Calculated properties

With PET-OMat-S (machine-learned potential), we obtain for rock salt ZrN (Fm-3m) (biaxial ε_∥ = +3%, (111) plane) a V/N of 12.5 Å^3/atom. In the lab, unstrained ZrN (Fm-3m) shows a volume of 11.99 Å³/atom (diffraction).
With r2SCAN, we obtain for ZnInAlTe4 (I-4) a V/N of 32.9 Å^3/atom.